DFT results

When a neutral lithium vacancy (site 3 of 8) in rhombohedral Li₁₆TaNbP₈O in R3, rhombohedral (27-atom cell, μ_i = μ_i(pure element)) is calculated with DFT-PBEsol, the ΔE_f is 2.20 eV. We ran hybrid DFT (HSE06) on monoclinic MgZn₂O₃ in P2/m, monoclinic and found that its calculated largest gap near E_F is 3.043 eV and its calculated occupied-unoccupied gap is 3.043 eV. Measurements on MgZn2O3 (alloy, P63mc) find a band gap of 3.99 eV (film, optical transmission). We ran DFT (r2SCAN) on Y2InAlO6 in R3 and found that its E_f is -3.21 eV atom⁻¹. We ran DFT-PBEsol on trigonal ordered Si₀.₅Ge₀.₃₇₅Sn₀.₁₂₅ in P3m1, trigonal and found that its mean density of states in a window of roughly ±0.4 eV centred on E_F is 0.108 states/eV per atom. We ran MACE-MPA-0 (machine-learned potential) on L10 NiPt and found that its incompressibility is 223 GPa. When aluminum on the indium site in L21 LuCu₂In (on 1 of 8 sublattice sites) is calculated with SevenNet-0 (machine-learned potential), the energy of substitution is -0.34 eV. When the (100) surface of tetragonal tantalum arsenide (TaAs) in I4₁md, tetragonal (slab thickness = 6.9 Å) is calculated with DFT-PBE (remark: doubtful: it includes the strain energy of another functional's geometry), the surface energy σ is 2.16 J/m². When the (112̄0) surface of trigonal GaAl₂Sb₃ in P3m1, trigonal (slab thickness = 8.7 Å) is calculated with r2SCAN+rVV10, the conduction band minimum below the vacuum level is 4.13 eV. We ran DFT-PBE on Au substituting for Cu in Cu in Fm-3m (1 in 27) and found that its mean density of states in a window of roughly ±0.4 eV centred on E_F is 0.294 states/eV per atom. We ran DFT (r2SCAN) on the (001) surface of tetragonal YSc₄N₅ in I4/m, tetragonal (slab thickness = 4.6 Å) and found that its valence band maximum below the vacuum level is 3.29 eV. We ran DFT-PBE on the (110) surface of cubic NbMo in Pm3̄m, cubic (slab thickness = 13.7 Å) and found that its nearest-neighbor distance averaged over all atoms is 2.747 Å, its height difference between the highest and lowest nuclei in the film is 11.28 Å and its minimum nearest-neighbour distance is 2.731 Å. When Si substituting for Sb (next to 1 Al and 3 In) in In2Al3Sb2As3 in Cm (1 in 6) is calculated with SevenNet-0+D3(BJ) (machine-learned potential), the energy of substitution is 0.62 eV.